DFT results

Calculations on ScSI (Pmmn) with LAK yield a lattice constant a of 3.971 Å, a lattice constant b of 5.101 Å and a lattice constant c of 9.237 Å.

As measured, Sr2CaWO6 (P21/c) has a volume of 13.84 Å³/atom (293 K, diffraction). Calculations on double perovskite Sr2CaWO6 (P2_1/c) with revPBE yield a volume of 15 Å³ per atom.

Experimentally, SrS (Fm-3m) has a zone-centre LO phonon of 282 cm⁻¹. With DFT-r2SCAN, we obtain for rocksalt SrS a highest phonon at Γ with LO-TO splitting of 289 cm⁻¹ and a LO phonon at Γ of 289 cm⁻¹.

As measured, HfC (Fm-3m) has a formation enthalpy of -208 kJ/mol (fcc metal sublattice, 298 K). Calculations on B1 HfC with revTPSS yield a formation energy of -1.1 eV per atom.

With rev-vdW-DF2, we obtain for KSbSe2 (P-1) a calculated least direct gap of 1.31 eV.

With LAK, we obtain for PbBiO2Cl (Cmcm) a formation energy of -1.5 eV per atom.

Experiment gives Nb3Al (Pm-3n) a = 5.187 Å (experimental column of Table I). Calculations on A15 Nb3Al (Pm-3n) with PBE+D3 yield a lattice constant a of 5.132 Å.

In experiments on K2Hg3Sn2S8 (Aea2), the volume is 27.20 Å³/atom (293 K, diffraction). Calculations on K2Hg3Sn2S8 (Aea2) with optB86b-vdW yield a volume of 27 Å³ per atom.